Simulation summary

PBE+D3(BJ) gives MnAg2SiO4 (space group P-3m1) ((0001)-plane biaxial strain: +3%) an a of 2.845 Å, a cell length c of 15.28 Å, a ρ of 5.623 g/cm³, a ⟨d_NN⟩ of 2.063 Å, a smallest first-neighbour distance of silicon of 1.859 Å and a longest Si bond length in the first coordination shell of 1.859 Å.

PBEsol gives CoPt2NiAl4 (space group I4mm) (+2% biaxial strain in the (001) plane) a DOS near E_F (about ±0.2 eV) of 0.452 states/eV per atom, a spin polarisation near the Fermi level of -3.79 %, a maximum site-projected spin moment of 0.709 Bohr magnetons, a strain energy per atom of 3.190 meV atom⁻¹ and a mean in-plane stress (negative in compression) of 1.618 GPa.

EAM (force field) predicts that Ag has a cell volume per atom of 17 Å^3/atom. Experiment gives it a volume of 17.06 Å³/atom (diffraction).

PET-OMat-S (machine-learned potential) gives gallium chloride (Ga4Cl7) (space group R-3m) a cell volume per atom of 29 Å^3/atom.

PBEsol gives cubic SrTiO3 (space group Pm-3m) (+1.5% uniaxial strain along [111], other dimensions held) (remark: without LO-TO splitting) a highest-frequency Γ mode without LO–TO splitting of 525 1/cm. Measurements on unstrained SrTiO3 (cubic perovskite, Pm-3m) find a highest zone-centre phonon of 546 cm⁻¹ (earlier experimental reports).

PBE predicts that the W-Mo compound W5Mo3 (space group P2) (pressurized to 8 GPa) has a DOS near E_F (about ±0.2 eV) of 0.502 states/eV per atom.

r2SCAN gives barium vanadium manganese oxide (BaV3Mn4O12) (space group P1) a magnetic moment per atom of 1.1 μB per atom.

PBEsol gives a two-dimensional crystal of sodium tantalum sulfide (NaTa2S4) a WF of 5.7 eV.

r2SCAN+rVV10 gives GeSi3 (space group R3m) ((0001) in-plane biaxial strain of +3%, no out-of-plane cell relaxation) a strain energy per atom of 25.87 meV atom⁻¹ and a mean in-plane stress (negative in compression) of 6.291 GPa.

LDA gives the Ir-Mn compound IrMn (space group P4/mmm) (uniaxial ε_[110] = +3%, ε_⊥ = 0) (remark: doubtful) a maximum site-projected spin moment of 0.914 Bohr magnetons and a strain energy per atom of 17.49 meV atom⁻¹.

LDA gives scandium indium gallium nitride (Sc4InGaN6) (space group Pm) (remark: doubtful: it includes the strain energy of another functional's geometry) an enthalpy of formation of -1.6 eV/atom.

PBE predicts that copper germanide (CuGe2) (space group I4/mcm) (initial space group I4/mcm) (remark: doubtful: it includes the strain energy of another functional's geometry) has a ΔE (vs. Fmmm phase) of 2.61 meV atom⁻¹.

LDA predicts that SnGeO4 (space group Cmmm) (+2% biaxial strain in the (001) plane) has a cell volume per atom of 11 Å^3/atom.

PBEsol+D3(BJ) predicts that aluminum gallium nitride (AlGa5N6) (space group P-6m2) has a calculated band-gap energy of 1.4 eV.

PET-OMat-S (machine-learned potential) gives palladium tin antimonide (PdSnSb2) (space group R3m) a B_0 of 50 GPa.

r2SCAN gives Mn2Fe2PdNi3 (space group Pmmm) a DOS near E_F (about ±0.2 eV) of 0.527 states/eV per atom, a spin polarisation near the Fermi level of -45.20 % and a maximum site-projected spin moment of 3.768 Bohr magnetons.

PET-OMat-S (machine-learned potential) gives GeSe (space group P63/mmc) (remark: doubtful: it includes the strain energy of another functional's geometry) a ΔE (vs. R3m phase) of 64.89 meV atom⁻¹.

PBEsol predicts that the Ru-Cu-Al compound RuCu3Al8 (space group C2) has a ρ of 4.767 g/cm³, a ⟨d_NN⟩ of 2.487 Å, an a of 7.660 Å, a b-axis length of 6.048 Å, a cell length c of 7.801 Å and an interaxial angle β in the conventional cell of 101.9 °.

PBEsol gives Cs2Ag2TiTe4 (space group P42/mcm) (remark: doubtful) a mean clamped-ion dielectric constant of 6.697 and a mean long-wavelength refractive index of 2.588.

PBE predicts that scandium niobium oxide (ScNbO4) (space group P-4m2) (remark: doubtful) has an electron effective mass m* of 0.64 m0.

HSE06@PBE predicts that ZrGeO4 (space group Cmmm) has a calculated direct band gap of 3.230 eV.

PET-MAD-S 1.6 (machine-learned potential) predicts that Ca5Cl2Br8 (space group P4/n) has an enthalpy of formation of -2.5 eV/atom.

PET-MAD-S 1.6 (machine-learned potential) predicts that the Li-Al-Pt-Sn compound LiAlPtSn (space group F-43m) (remark: without LO-TO splitting) has a highest-frequency Γ mode without LO–TO splitting of 348 1/cm.

mBJ gives HfPbGeSiO8 (space group P2) a calculated direct band gap of 2.706 eV.